[GGA-PBE] InAlTe2, atomically thin sheet (remark: doubtful): ionization potential = 4.96 eV
[GGA-PBEsol] anatase TiO2, (110) slab, 6.7 Å thin film: ionization potential = 6.54 eV [experiment: TiO2 (anatase, I41/amd): ionisation energy 7.3 eV (valence band maximum relative to vacuum)]
[HSE06@PBE] Li2Sr2CTe in Pmn21, (100) surface, 8.2 Å film: ionization potential = 2.78 eV
[HSE06@PBE] orthorhombic GeS in Pnma, atomically thin sheet, number of layers: 4: ionization potential = 5.22 eV [experiment: GeS (orthorhombic (GeS-type, Pnma)): ionisation energy 5.7 eV (photoemission)]